Computed values

| Crystal | Space group | Case | Theory | Remark | Result | experimental value |
|---|---|---|---|---|---|---|
| AlMg₂N₄Sb | Pmn2₁ | - | r2SCAN meta-GGA | - | mean electron effective mass 0.26 electron masses | - |
| Ce₂NdNi₉ | R3̄m | - | r2SCAN meta-GGA | - | density 9.22 g/cm³; energy above competing phases 1 meV/atom; states at Fermi level 0.90 per eV per atom | - |
| AuBr₆Cs₂Cu | I4/mmm | - | r²SCAN+rVV10 | - | shear modulus 11 GPa; Young's modulus 27 GPa | - |
| A-type O₃Pr₂ | - | - | HSE06 hybrid DFT | 4f levels left out | calculated band gap 5.18 eV | optical gap = 3.9 eV (at an unstated temperature, on a single crystal) |
| monoclinic Cu₂S₃Si | Cc | - | an optimally tuned hybrid (PBE-based) | - | tuned share of exact exchange at short range 25.3 %; spread of the Wannier function that it's tuned on 3.09 Å² | - |
| Ge₂O₇Pb₂Rb₂ | P3̄m1 | - | r²SCAN+rVV10 | - | volume 18.1 Å³ per atom | - |
| BeMgSe₂ | I4̄2d | As_Se | the study of a defect (r²SCAN, against HSE06's band edges) | - | defect's formation energy in mid-gap, under the growth that favours it 0.91 eV | - |
| V5Ge3 | I4/mcm | (112) surface | r²SCAN+rVV10 | - | surface energy 2.18 J/m² | - |
| perovskite CaMoO₃ | - | - | r²SCAN+U | - | mean linear thermal expansion at 300 K in the full quasi-harmonic approximation by r2SCAN+U 8.0 10⁻⁶/K; share of the positive part of the expansion at 300 K that modes with a negative Grüneisen parameter cancel, by r2SCAN+U 0.00 % | linear thermal expansion coefficient = 11 10⁻⁶/K (perovskite, 300 to 1273 K, oxygen-deficient, in air, N2 or H2) |
| Li2PbGeO4 | I-42m | - | the study of doping limits (r²SCAN, against HSE06's band edges) | - | n-type doping limit below the conduction-band bottom 1.91 eV | - |
| O₃P₄S₆ | P2₁/m | Cl_S | the study of a defect in HSE06 (with r²SCAN+rVV10's lattice and size correction) | - | defect's acceptor level by HSE06, above the valence-band top 2.60 eV; defect's deepest level by HSE06, from the nearer band edge 1.59 eV; dopant donor level below the conduction-band bottom, by HSE06 2.66 eV | - |
| In₂O₆SnZn | R3 | - | an optimally tuned hybrid with spin-orbit coupling | - | calculated band gap 3.47 eV | - |
| La3SmFe4O12 | Pm | neutral O vacancy | r²SCAN+U | 4f moments left out | change of the net moment by a vacancy 0.00 μB | - |
| As₂Mg₄PRb | P4/mmm | - | evGW0 from r²SCAN | - | least direct gap by evGW0 2.57 eV | - |
| PSi₂Sr₅ | I4/mcm | - | r2SCAN meta-GGA | - | calculated band gap 0.00 eV | - |
| InS₂Tl₃ | P31m | - | r²SCAN+rVV10 | - | volume 28.0 Å³ per atom | - |
| Cs₂₄O₂₄Pr₇Sc | Cm | (110) slab | r2SCAN meta-GGA | perhaps lowered by a distortion | surface energy 0.22 J/m² | - |
| LiSbZn | P6₃mc | - | HSE06+D3 | - | calculated least direct gap 1.00 eV; calculated band gap with spin-orbit coupling 0.67 eV; density 5.64 g/cm³; energy above competing phases -68 meV/atom | density = 5.222 g/cm³ (GaGeLi type) |
| MgPtAl2 | Cmcm | - | r2SCAN meta-GGA | - | density 6.61 g/cm³; energy above competing phases -8 meV/atom; cohesive energy 4.41 eV/atom; states at Fermi level 0.32 per eV per atom | - |
| Ag₃Pt₂ | R3̄m | (0001) slab | BEEF-vdW, on RPBE's structures | - | adsorption energy of CO by BEEF-vdW -0.04 eV | - |
| Pd₂Rh | I4/mmm | (001) slab | RPBE | - | adsorption energy of H by RPBE -0.20 eV | - |
| N₈Zr₇ | P1̄ | - | OFR2 | - | volume 12.5 Å³ per atom | - |
| IIr₂La₄ | R3̄m | - | r²SCAN+D4 | - | volume 33.0 Å³ per atom | - |
| Cu₂S₂Se₂SiZn | C2 | Mo_Cu | the study of a defect (r²SCAN, against HSE06's band edges) | - | defect's formation energy in mid-gap, under the growth that favours it 3.73 eV | - |
| La2SnSb | Cmcm | - | r2SCAN meta-GGA | - | shear modulus 29 GPa; Young's modulus 73 GPa | - |
| Ga₂₀O₄₈Sc₁₁Tc | F222 | - | r²SCAN0 | - | formation energy -2.69 eV per atom | - |
| AgBiO₈W₂ | C2/m | (110) slab | r²SCAN+rVV10 | - | semilocal electron affinity 3.75 eV; semilocal ionisation energy 6.65 eV | - |
| Cu₂MnSiTe₄ | I4̄2m | - | r2SCAN meta-GGA | - | net magnetic moment 0.00 μB per atom | - |
| Ba₂HfO₆Ti | P4mm | - | r²SCAN+rVV10 | - | volume 13.7 Å³ per atom | - |
| spinel MnS₄Sc₂ | - | - | r2SCAN meta-GGA | - | bulk modulus 76 GPa | - |
| In₂SnTe | I4̄2d | v_Te[0], Te-rich limit | r²SCAN+rVV10 | - | formation energy 2.64 eV | - |
| Ag₆NdZn₆ | Immm | (011) slab | RPBE | on the Zn side of (011), next to Zn, at a higher saddle than the lowest, with the bond at 1.53 Å | transition-state energy for splitting O2 in RPBE -1.052 eV | - |